{"compound": "RbB2F7", "space_group": "No. 113", "method": "r2SCAN+rVV10", "ΔE_f [eV per atom]": -3.2}
{"compound": "Sr3H3I2Br", "space_group": "P4/nmm", "method": "r2SCAN+rVV10", "calculated minimum direct band gap [eV]": 3.77}
{"compound": "VNbB4", "space_group": "No. 191", "method": "DFT-r2SCAN", "phonon-limited resistivity at room temperature along the most conductive direction (r2SCAN) [μΩ-cm]": 10.10, "maximum-to-minimum directional resistivity ratio from the r²SCAN functional": 1.12, "phonon-limited resistivity at 77 K from the Ziman formula (r2SCAN) [μΩ-cm]": 0.64, "phonon-limited temperature coefficient of resistivity α (300 K) [% per K]": 0.466, "r2SCAN Drude scattering time τ at room temperature [fs]": 10.7, "intraband plasma energy at the r2SCAN level [eV]": 6.61}
{"compound": "CsBiMgSe3", "space_group": "Cmcm", "method": "r2SCAN+rVV10", "ΔE_f [eV per atom]": -1.1}
{"compound": "LaIrB", "space_group": "P213", "method": "DFT-r2SCAN", "volume [Å^3/atom]": 18}
{"compound": "SnPb3BaS5", "space_group": "No. 160", "method": "r2SCAN+rVV10", "conduction-band effective mass [mₑ]": 0.30}
{"compound": "RbTlSe2O8", "space_group": "No. 150", "method": "DFT-r2SCAN", "volume [Å^3/atom]": 17}
{"compound": "Be5Ni6Si4", "space_group": "No. 157", "method": "DFT-r2SCAN", "ΔE_f [eV per atom]": -0.4}
{"compound": "V2Pb2BaO8", "space_group": "No. 166", "method": "DFT-r2SCAN", "volume [Å^3/atom]": 15}
{"compound": "Cd3MgSr", "space_group": "No. 119", "method": "DFT-r2SCAN", "spectral width of the hyperbolic region [eV]": 0.00, "CIE 1976 a,b chroma": 8, "perceptual lightness L*": 82, "CIELAB a*": 6, "CIELAB b*": 6, "minimum plasma energy over polarizations [eV]": 5.94}
{"compound": "LiB13C2", "space_group": "No. 74", "method": "GW (G₀W₀@r2SCAN)", "calculated E_g [eV]": 3.7}
{"compound": "Al9Au", "space_group": "No. 63", "method": "r2SCAN, quasi-harmonic to first order", "r²SCAN orientation-averaged coefficient of linear thermal expansion at room temperature [10⁻⁶/K]": 15.5, "r²SCAN mean coefficient of linear thermal expansion (CLTE) between 300 and 1000 K [10⁻⁶/K]": 16.7, "Grüneisen γ (300 K, r²SCAN)": 1.92, "r2SCAN thermal pressure coefficient at room temperature [MPa/K]": 4.34}
{"compound": "K2TeSe2", "space_group": "No. 71", "method": "DFT-HSE06", "calculated E_g [eV]": 1.2}
{"compound": "ReTiSi", "space_group": "No. 189", "method": "linear response in PBEsol", "electron-phonon coupling constant λ": 0.23}
{"compound": "413 MAX phase Ti4AlN3", "method": "DFT-PBEsol", "ΔE_f [eV per atom]": -1.6}
{"compound": "tellurite (TeO2)", "method": "r2SCAN+rVV10", "remark": "without LO-TO splitting", "top zone-centre optical mode [cm-1]": 755, "experimental value": "TeO2 (P43212): highest zone-centre phonon = 786 cm⁻¹ (single crystal, 85 K, Raman scattering)"}